Computed values

Ta2Ni2Sn (Cmmm, orthorhombic)
functional: HISS
volume: 15.2 Å³/atom

SiP (silicon phosphide) (P-3m1, trigonal), -0.5% biaxial strain parallel to (0001)
functional: rev-vdW-DF2
volume: 20.3 Å³/atom
experimental value: unstrained SiP (Cmc21): volume = 20.64 Å³/atom (293 K, diffraction)

delta′-niobium nitride
functional: r2SCAN+rVV10
remark: doubtful: the pseudopotential, basis or grid may have caused an error
volume: 10.9 Å³/atom
experimental value: volume = 10.55 Å³/atom (diffraction)

SrErAu2Ga2 (P-3m1, trigonal)
functional: HSE
volume: 22.9 Å³/atom

Rb2K2SrCa3Sb4 (Fmm2, orthorhombic)
functional: GGA-PBEsol
volume: 40.0 Å³/atom

Zn2GeTe4 (I-42m, tetragonal), uniaxially strained by +0.75% along [100]
functional: GGA-PBEsol
volume: 29.8 Å³/atom

Y3Zn2CdIn6 (C2/m, monoclinic), uniaxially strained by +1% along [010]
functional: r2SCAN+D3(BJ)-ATM
volume: 22.7 Å³/atom

CaAu2GaAl (I-4m2, tetragonal)
functional: MS0
volume: 20.0 Å³/atom

ZrTi3N2S2 (P3m1)
functional: LDA
volume: 12.2 Å³/atom

Sc2RuAl (Fm-3m, cubic)
functional: MS2
volume: 17.7 Å³/atom

PbMgCd2Zn2Se6 (Cm, monoclinic)
functional: r²SCAN
volume: 26.8 Å³/atom

Sc6NiRu2Ir3 (C2/m, monoclinic), uniaxially strained by +2% along [010]
functional: r²SCAN
volume: 16.5 Å³/atom

Be3ZnSe4 (P-43m)
functional: GGA-PBEsol
volume: 18.2 Å³/atom

Fr2NbOF5 (I4mm, tetragonal)
functional: r²SCAN
volume: 23.0 Å³/atom

Ga3AlPAs3 (Amm2, orthorhombic), +1.5% biaxial strain parallel to (001)
functional: r²SCAN
volume: 22.5 Å³/atom

beta-BaHfP2O8
functional: r2SCAN+D3(BJ)
volume: 14.8 Å³/atom

Rb2PdF5 (P4/mmm, tetragonal), pressurized to 7.5 GPa
functional: HSE12s
volume: 15.9 Å³/atom

Ag3PS4 (Pmn21), +1% biaxial strain in the (100) plane
functional: r²SCAN
volume: 21.7 Å³/atom
experimental value: unstrained Ag3PS4 (Pmn21): volume = 21.32 Å³/atom (diffraction)

Co3NiSi8 (Pm-3m, cubic), +3% biaxial strain parallel to (110)
functional: HISS
volume: 12.6 Å³/atom

Fr2Ag3Au3S4 (P-1, triclinic)
functional: GGA-PBEsol
volume: 30.2 Å³/atom

Ti4GeC2S (P-6m2, hexagonal)
functional: PET-OMat-S (machine-learned potential)
volume: 13.0 Å³/atom

Al2TeSe4 (I4/m, tetragonal), uniaxially strained by -3% along [110]
functional: SOGGA
volume: 23.8 Å³/atom

KTl2InF4 (Pm, monoclinic)
functional: PET-MAD-S 1.6 (machine-learned potential)
volume: 20.9 Å³/atom

Zr4RhGa (I422)
functional: r2SCAN+SOC
volume: 19.9 Å³/atom

CsICl6 (R-3m, rhombohedral)
functional: LDA
volume: 28.4 Å³/atom

zabuyelite (lithium carbonate)
functional: r²SCAN
volume: 9.6 Å³/atom
experimental value: volume = 9.74 Å³/atom (diffraction)

Cd4HgTe5 (I-4m2)
functional: Stillinger-Weber (force field)
volume: 33.9 Å³/atom

Ta2Nb2CN (P3m1, trigonal), +1% biaxial strain parallel to (0001)
functional: r²SCAN
volume: 13.9 Å³/atom

HfSn2 (Cmcm, orthorhombic)
functional: MACE-MPA-0 (machine-learned potential)
volume: 22.6 Å³/atom

GeSi2 (I4_1/amd, tetragonal), pressurized to 1.5 GPa
functional: r²SCAN
volume: 20.5 Å³/atom

PtAg3 (Pm-3m, cubic), +2% biaxial strain parallel to (111)
functional: LDA
volume: 16.0 Å³/atom

MoS3 (Imma)
functional: HSE
volume: 18.9 Å³/atom